DFT results

Task: estimate the WC result for MoCuAl (space group I4mm).
Answer: computed E_gap 0.0 eV

Task: estimate the r²SCAN+SOC result for Zr2Ag (space group Immm).
Answer: density of states N(E) averaged over approximately E_F ± 0.4 eV 0.682 states/eV per atom

Q: What does PET-MAD-S 1.6 (machine-learned potential) give for Sn2GeSi2 (space group R-3m) (biaxial ε_∥ = -0.8%, (0001) plane)?
A: The energy difference ΔE with respect to the unstrained lattice is 1.333 meV atom⁻¹ and the avg. in-plane stress (+ = tension) is -0.994 GPa.

Task: estimate the PET-OMat-S (machine-learned potential) result for YNi4Ga (space group Cmmm) (remark: without LO-TO splitting).
Answer: highest optical phonon frequency at Γ 312 cm-1

Q: What does MS1 give for BaIrPdO6 (space group P312)?
A: The mean atomic volume is 15 Å³ per atom.

Q: What does DFT (PBEsol) give for Cu3BiTe4 (space group I4/mmm)?
A: The ΔE_f is 0.1 eV per atom.

Q: What does DFT (PBEsol) give for Al2AsSb (space group P-4m2) (biaxial ε_∥ = +1.2%, (001) plane) (remark: without LO-TO splitting)?
A: The highest optical phonon frequency at Γ is 348 cm-1.

Task: estimate the r²SCAN+rVV10 result for TiMoS2Te2 (space group P3m1) (remark: doubtful: the gap is so narrow that the bands may be crossed or inverted).
Answer: computed E_gap 0.0 eV

Task: estimate the hybrid DFT (HSE06) result for Cs2Cd3Zr2S8 (space group P-1).
Answer: computed E_gap 3.4 eV

Task: estimate the DFT (LDA) result for AgMgCuSe2 (space group P2/c).
Answer: CBM effective mass 0.31 m_0

Task: estimate the HSE12 result for Mg2SeTe (space group R3m) (biaxial ε_∥ = -2.4%, (0001) plane).
Answer: mean atomic volume 29 Å³ per atom

Task: estimate the r²SCAN+rVV10 result for MgSnP2O8 (space group C2/m).
Answer: computed E_gap 3.8 eV

Q: What does DFT (PBEsol) give for Hf2CuNi3Al2 (space group P-4m2)?
A: The density of states N(E) averaged over approximately E_F ± 0.2 eV is 0.616 states/eV per atom, the polycrystalline shear modulus in the Voigt-Reuss-Hill approximation is 43.42 GPa, the isotropic Young's modulus in the Voigt–Reuss–Hill (VRH) scheme is 119.9 GPa, the elastic modulus C11 is 236.3 GPa, the elastic modulus C12 is 126.9 GPa and the elastic modulus C13 is 138.8 GPa.

Q: What does rev-vdW-DF2 give for Sn2S3Te (space group P3m1)?
A: The density of states N(E) averaged over approximately E_F ± 0.2 eV is 0.275 states/eV per atom.

Q: What does DFT (r2SCAN) give for HfVCS (space group P-6m2)?
A: The ΔE_f is -1.2 eV per atom.

Task: estimate the hybrid DFT (HSE06) result for cassiterite (SnO2) ([100] axis strained uniaxially by -1.2%).
Answer: computed smallest valence-to-conduction band gap at the same k-point 2.890 eV
Experiment gives unstrained SnO2 (rutile, P42/mnm) a band gap of 3.5 eV.

Task: estimate the DFT (PBEsol) result for CdPb3S3Se (space group R3m).
Answer: mean atomic volume 32 Å³ per atom

Q: What does PET-MAD-S 1.6 (machine-learned potential) give for A15 V3Ir?
A: The mean atomic volume is 13 Å³ per atom.
In experiments on it, the volume is 13.70 Å³/atom (diffraction).

Q: What does DFT (r2SCAN) give for Cu3Sn (space group P63/mmc) (+2% biaxial strain in the (0001) plane)?
A: The frequency of the lowest Γ-point optical mode (negative values denote imaginary frequencies) is 77.79 cm-1.

Task: estimate the SevenNet-0 (machine-learned potential) result for V3Cu2 (space group I4/mmm).
Answer: ΔE_f 0.1 eV per atom

Task: estimate the hybrid DFT (HSE06) result for ZrNb3C4 (space group Pm-3m).
Answer: computed E_gap 0.0 eV

Q: What does optB86b-vdW give for Cs2SrMg2S4 (space group C2/m) (biaxial ε_∥ = -1.6%, (001) plane)?
A: The computed smallest valence-to-conduction band gap at the same k-point is 2.711 eV.

Task: estimate the DFT (PBEsol) result for KBa2ReO6 (space group Fm-3m).
Answer: ΔE_f -2.2 eV per atom

Task: estimate the PET-MAD-S 1.6 (machine-learned potential) result for In2S (space group R-3m).
Answer: frequency of the lowest Γ-point optical mode (negative values denote imaginary frequencies) 48.76 cm-1

Q: What does DFT (r2SCAN) give for Al5AsSb4 (space group R3m)?
A: The a-axis length is 4.303 Å, the unit cell dimension c is 52.72 Å, the D_calc is 4.106 g cm⁻³, the mean distance to the closest neighbouring atom is 2.608 Å, the shortest center-to-vertex distance in the As coordination polyhedron is 2.469 Å and the distance from As to its farthest first-shell neighbor is 2.583 Å.

Q: What does SOGGA give for Au2GeSiS4 (space group Fmm2) (remark: doubtful)?
A: The mean electronic dielectric constant ε_∞ is 11.13 and the n_∞ (orientational average) is 3.336.

Q: What does hybrid DFT (HSE06) give for Pt3C (space group R-3c)?
A: The density of states N(E) averaged over approximately E_F ± 0.4 eV is 0.351 states/eV per atom and the highest Gamma-point phonon wavenumber of the calculated cell is 534.0 cm-1.

Task: estimate the DFT (r2SCAN) result for MgTiSiO5 (space group Cc).
Answer: low-frequency dielectric constant 46

Q: What does DFT (r2SCAN) give for Cs3RbSb2F10 (space group Amm2)?
A: The D_calc is 4.607 g cm⁻³, the mean distance to the closest neighbouring atom is 2.285 Å, the a-axis length is 7.033 Å, the unit cell dimension b is 6.590 Å, the unit cell dimension c is 14.28 Å and the average distance from Rb to its 5 nearest neighbors is 2.844 Å.

Task: estimate the Stillinger-Weber (force field) result for Zn7S2Se3Te2 (space group R3m).
Answer: elastic modulus C44 28.50 GPa, ν_H 0.322, polycrystalline longitudinal elastic wave velocity v_l 5.156 km/s, transverse sound velocity v_t of the polycrystalline aggregate 2.642 km/s and Θ_D (elastic) 306.4 K

Task: estimate the PET-OMat-S (machine-learned potential) result for Mn2CoZn (space group P4mm) (biaxial ε_∥ = +0.75%, (100) plane).
Answer: frequency of the lowest Γ-point optical mode (negative values denote imaginary frequencies) 172.7 cm-1

Q: What does SevenNet-l3i5 (machine-learned potential) give for Ni4Ag (space group Immm) (remark: doubtful: it relaxed to a cell whose proportions differ from the given one's by over 8%)?
A: The highest Gamma-point phonon wavenumber of the calculated cell is 273.4 cm-1.